compound  space group  case  method  remark  result  observed
Al2 Ge2 Sr1  P-3m1  -  DFT-PBE  -  density 4.022 g/cm³; mean distance to the nearest neighbour 2.709 Å; lattice constant a 4.268 Å; lattice constant c 7.506 Å; mean distance from the Ge site to its 4 nearest neighbours 2.601 Å  a = 4.225, c = 7.448 Å (trigonal CaAl2Si2-type, 300 K, powder X-ray diffraction)
Ba1 Pb1 S6 Sn2  P4/mmm  -  SevenNet-l3i5 (machine-learned potential)  -  lowest optical phonon at the zone centre (negative if imaginary) -95.06 cm⁻¹  -
Bi1 Sb1 Te3  P21/m  +0.5% biaxial strain parallel to (001)  DFT (LDA)  -  volume 32 Å³ per atom  -
Al2 As1 Bi1  P3m1  at the lattice parameters of Al2AsSb  PET-OMat-S (machine-learned potential)  -  lowest optical phonon at the zone centre (negative if imaginary) 42.70 cm⁻¹  -
MoVSSe3  P3m1  -2% biaxial strain in the (0001) plane  PBE+D3(BJ)  -  volume 18 Å³ per atom  -
Y2MgZrO6  P21/c  -  MACE-MPA-0+D3(BJ) (machine-learned potential)  -  shear modulus (Hill average) 85.30 GPa; Young's modulus (Hill average) 218.3 GPa  -
La2V2O9  C2/m  -  DFT-PBE  -  computed band gap 0.0 eV  -
Ca2 F6 Sr1  I4/mmm  +2% biaxial strain parallel to (001)  DFT-PBEsol  -  electron effective mass 0.54 electron masses  -
TaMoO4  -  sheet, +1.5% biaxial strain in its plane  DFT-r2SCAN  -  work function 7.4 eV  -
Fe1 Mn1 V2  P4/mmm  -  DFT (LDA)  doubtful: it includes the strain energy of another functional's geometry  formation energy -0.3 eV per atom  -
ZrO2 (zirconium dioxide)  P42/nmc  -  PBE0  -  computed band gap 6.5 eV  band gap 5.8 eV (tetragonal)
Ca3LaGe8  P-4m2  +0.5% biaxial strain in the (100) plane  PET-OMAD-S (machine-learned potential)  -  volume 23 Å³ per atom  -